Calculated properties

In experiments on SiO2 (rutile (stishovite), P42/mnm), the highest zone-centre phonon is 967 cm⁻¹ (Raman scattering). Within DFT-PBEsol, tetragonal silicon(IV) oxide (SiO2) (I41/amd) (remark: without LO-TO splitting) is found to have a highest zone-center phonon of 923 cm-1. Within PET-MAD-S 1.6 (machine-learned potential), anti-CdI2-type ditantalum carbide (-1.5% biaxial strain parallel to (0001), zero out-of-plane strain) (remark: without LO-TO splitting) is found to have a highest zone-center phonon of 627 cm-1. Within DFT-PBEsol, Pb2ZrTiO6 (P4/mmm) (on the lattice of Ba2ZrTiO6) (remark: without LO-TO splitting) is found to have a highest zone-center phonon of 742 cm-1. Within DFT (r2SCAN), a 2D sheet of Sn2CO2 (remark: without LO-TO splitting) is found to have a highest zone-center phonon of 698 cm-1. Within PBE+D3(BJ), trigonal Ga4Te2SeS (P3m1) (ε_biax = +1.2% in the (0001) plane) (remark: without LO-TO splitting) is found to have a highest zone-center phonon of 290 cm-1. Experimentally, unstrained CuCl (F-43m) has a highest zone-centre phonon of 173 cm⁻¹ (single crystal, 80 K, Raman). Within revPBE, wurtzite copper monochloride (P63mc) (uniaxially strained by +1.6% along [1-100]) (remark: without LO-TO splitting) is found to have a highest zone-center phonon of 219 cm-1. Within PET-OMAD-S (machine-learned potential), ScIn2AlN4 (P4mm) (remark: without LO-TO splitting) is found to have a highest zone-center phonon of 729 cm-1. Within DFT (LDA), rhombohedral ordered InSe0.5S0.5 (R3m) (uniaxially strained by -1.5% along [0001]) (remark: without LO-TO splitting) is found to have a highest zone-center phonon of 269 cm-1.